Computed values

Compound  Space group  System  experiment  Method  Remark  Result
3R-ZrCl$_2$  -  sheet, 3 layers  -  PBE+rVV10L  -  ionization potential 3.95 eV
HfNbAlC  P-6m2, #187  -  -  r2SCAN  -  average DOS within approximately ±0.4 eV of the Fermi level 0.295 states/eV per atom
wurtzite AlP  P63mc  (10-10) surface, 13.4 Å film  -  PET-MAD-S 1.6 (machine-learned potential)  -  γ$_{surf}$ 0.89 J m⁻²
InGa3SeS3  P3m1  As substituting for Se, 1 in 4  -  PBE0+D3(BJ)  -  calculated energy gap between occupied and unoccupied states 0.000 eV
As$_4$SeS$_5$  -  sheet  -  revTPSS  doubtful: it includes the strain energy of another functional's geometry  alloy formation energy referenced to the corresponding As$_2$Se$_3$ and As$_2$S$_3$ sheets -4.293 meV atom⁻¹
Pt$_5$S$_2$Se$_8$  P1, #1  neutral Pt-on-Se antisite defect (site 8 of 8), 30-atom cell  -  rev-vdW-DF2  -  average DOS within approximately ±0.4 eV of the Fermi level 0.191 states/eV per atom
(100) Ga$_2$Al$_3$As$_5$ surface  Imm2, #44  6.1 Å film  -  PBE  -  mean NN distance 2.470 Å; geometric slab thickness excluding atomic radii 4.547 Å; shortest nearest-neighbor distance 2.451 Å
(001) HfTiO$_4$ surface  P2/c, #13  5.1 Å film  -  PBE  -  electron affinity χ 3.88 eV
Ga$_6$As$_5$Sb  R3, #146  -  -  r2SCAN  -  unit-cell edge length a 7.012 Å; unit-cell edge length c 20.04 Å
rock-salt ZnO  Fm-3m, #225  -  ZnO (P63mc): volume 11.90 Å³/atom (293 K, diffraction)  PBE  -  cell volume per atom 10.2 Å^3/atom
InSbTeSe$_2$  -  sheet  -  PBEsol  -  alloy formation energy referenced to the corresponding InSbTe$_3$ and InSbSe$_3$ sheets 22.87 meV atom⁻¹
TlGaSSe  P3m1  -  -  HSE03  doubtful: the step to a band edge, which was taken from another method's bands, may not hold here  calculated widest gap in the density of states around E$_F$ 0.252 eV; calculated energy gap between occupied and unoccupied states 0.252 eV
TaWN$_2$  Imm2, #44  -  -  PBE  -  cell volume per atom 10.6 Å^3/atom
TiMo$_2$TaS$_8$  Pmm2, #25  neutral vacant S site (next to 2 Mo and 1 Ti), 24-atom cell, from the pure elements  -  PBE+D3(BJ)  -  E$_{form}$ 2.61 eV
TaCu  R-3m, #166  neutral interstitial H, 32-atom cell, Cu-rich  -  PW91  doubtful: it includes the strain energy of another functional's geometry  E$_{form}$ -0.27 eV
GaAl2N3  P3m1  neutral N vacancy (next to 1 Al and 3 Ga), 24-atom cell  -  PBEsol  -  average outward displacement of the defect's nearest neighbors -0.066 Å; displacement d$_{max}$ of the most displaced host atom 0.078 Å